First-principles data

## InSiTe3 [R-3, No. 148], gap: HSE06, wavelength: 589, thickness: 50
r²SCAN+rVV10 results
calculated Kane energy parameter of the lowest vertical band-to-band transition: 0.11 eV

## Ge2TeI2 [P-3m1, No. 164]
r²SCAN+D4 results
energy separation between the VBM and the opposite-spin valence band edge: 0.00 eV

## Ca2ScVO6 [R3, No. 146]
r2SCAN results
high-frequency relative permittivity: 5.39
lowest optical phonon frequency ω_opt(Γ): 124 cm-1
highest Γ-point phonon frequency including LO–TO splitting: 809 cm-1
mean polar phonon frequency: 192 cm-1

## La3Tl4Ge [I4/mcm]
r2SCAN results
mean atomic volume: 29.2 A^3/atom

## HfCu4Be [R3m]
r2SCAN results
magnetization M: 0.00 μ_B/atom

## AlWO4 [C2/m, No. 12], temperature: 300
Boltzmann equation in PET-MAD, on a structure that the potential relaxed and DFT didn't results
proportion of lattice thermal conductivity due to interband phonon tunnelling at 300 K (Boltzmann transport, machine-learned interatomic potential): 1 %
four-phonon scattering fraction for heat-carrying phonons at 300 K (BTE, MLIP): 3 %
phonon mean free path at which the normalized cumulative κ_L reaches 0.5 (BTE with an MLFF, T = 300 K): 64.1 nm

## YPtBi [F-43m]
r2SCAN results
plasmonic figure of merit −ε′/ε″ at 633 nm: 0.00
R at 633 nm: 49 %
visible light transmittance of a film 10 nm thick: 21 %
reflectance contrast between polarisations at 633 nm: 0 points

## NaNbTe2 [R3m, No. 160]
derived from G0W0@r²SCAN results
bandgap calculated with G0W0: 0.79 eV

## ThTe [P63/mmc, No. 194]
r²SCAN+rVV10 results
mass per unit volume: 9.70 g/cm^3
atomization energy per atom: 5.68 eV per atom
total density of states (TDOS) at E_F: 0.609 per eV per atom
measured: ThTe (CsCl type, Pm-3m): density 10.63 g/cm³ (X-ray density)

## RbAlH4 [F-43m]
HSE06 results
calculated band-gap energy: 6.33 eV

## AgZn2GaTe4 [I-42m, No. 121]
r²SCAN+rVV10 results
effective hole mass m_h* along the direction of largest mass: 0.53 m_0
energy separation between the highest and second-highest valence bands at the VBM k-point: 0.04 eV
minimum energy separation to the next conduction band for states near the CBM: 1.01 eV
smallest energy separation to the next band among states near the valence band maximum: 0.00 eV
absolute CBM offset between spin channels: 0.00 eV
energy separation between the VBM and the opposite-spin valence band edge: 0.00 eV

## Ba2TiO4 [Fmm2]
r²SCAN, of the electrons alone results
RI: 2.152
birefringence magnitude: 0.036
measured: Ba2TiO4 (P21/c): refractive index 1.954 (at 589 nm, greatest principal value)

## LuBi(BO3)2 [R-3]
r2SCAN results
high-frequency relative permittivity: 3.89
lowest optical phonon frequency ω_opt(Γ): 92 cm-1
highest Γ-point phonon frequency including LO–TO splitting: 1349 cm-1

## KBeBr3 [C2/m, No. 12]
r²SCAN+rVV10 results
mass per unit volume: 3.22 g/cm^3
atomization energy per atom: 3.35 eV per atom

## O4-type LiCoO2
r²SCAN+U results
calculated smallest direct band-gap energy E_g,dir: 2.00 eV

## sulvanite Cu3NbTe4 [P-43m, No. 215]
r²SCAN+rVV10 results
lowest optical phonon frequency ω_opt(Γ): 65 cm-1
highest Γ-point phonon frequency including LO–TO splitting: 265 cm-1

## KMg(CO3)F [P-6, No. 174]
r2SCAN results
calculated band-gap energy: 5.73 eV

## (NF4)(BrF4) [I-4, No. 82]
the Bethe-Salpeter equation for an X-ray absorption spectrum (on r²SCAN's bands) results
X-ray absorption cross section at the first maximum of the nitrogen K edge from the Bethe–Salpeter equation: 30.517 Mb

## PbB2O4 [Pbcn, No. 60]
r2SCAN results
high-frequency relative permittivity: 3.49
lowest optical phonon frequency ω_opt(Γ): 28 cm-1
highest Γ-point phonon frequency including LO–TO splitting: 1545 cm-1

## Hf2PTe [P63/mmc, No. 194]
r2SCAN results
mass per unit volume: 10.25 g/cm^3
formation energy with respect to competing phases: 18 meV per atom
atomization energy per atom: 5.74 eV per atom
total density of states (TDOS) at E_F: 0.34 per eV per atom

## Na2SrSbH [P42/mmc, No. 131]
HSE06 results
calculated smallest direct band-gap energy E_g,dir: 1.40 eV
calculated band gap including spin-orbit coupling: 0.80 eV

## Ag2HgI4 [I-42m, No. 121]
HSE06 results
calculated band-gap energy: 2.09 eV
measured: Ag2HgI4 (I-4): band gap 2.45 eV (nanostructure, diffuse reflectance)

## Li7Ba2Zn [Imm2, No. 44]
PBEsol results
mean atomic volume: 26.9 A^3/atom

## Ag2PdI6 [C2/m]
r²SCAN+rVV10 results
remark: without LO-TO splitting
highest phonon wavenumber at q = 0 (without LO–TO splitting): 197 cm-1

## KW4O8 [I4/m]
r2SCAN results
mean atomic volume: 11.3 A^3/atom

## ScAsP4 [P21/m, No. 11]
r2SCAN results
mass per unit volume: 3.48 g/cm^3
atomization energy per atom: 3.91 eV per atom

## Ho2MgGe2 [P4/mbm], element: Mg
r²SCAN, with a core hole results
mean Mg 2p3/2 core-level binding energy from core-hole calculations: 49.42 eV
maximum Mg 2p3/2 BE difference between sites: 0.00 eV

## TiCuGa [P63/mmc]
r2SCAN results
remark: the magnetic order is undecided
maximum on-site magnetic moment: 0.55 μ_B
magnetisation μ_0M: 0.00 T
spin polarization ratio at the Fermi energy (absolute value): 0.0 %
energy change from FM to the most stable non-FM ordering: -4 meV per magnetic atom

## NaInS2 [R-3m, No. 166]
r²SCAN+rVV10 results
calculated Kane energy parameter of the lowest vertical band-to-band transition: 0.00 eV
calculated absorption onset relative to the band gap: 0.70 eV

## NaPF6 [R-3]
r2SCAN results
high-frequency relative permittivity: 1.86
minimum optical vibrational frequency: -56 cm-1
highest Γ-point phonon frequency including LO–TO splitting: 926 cm-1

## WReO6 [Fm-3m]
r2SCAN results
mass per unit volume: 7.22 g/cm^3
formation energy with respect to competing phases: 23 meV per atom
atomization energy per atom: 6.09 eV per atom
total density of states (TDOS) at E_F: 0.16 per eV per atom

## PbCeV2O8 [I-4m2]
r2SCAN results
heat of formation: -2.67 eV per atom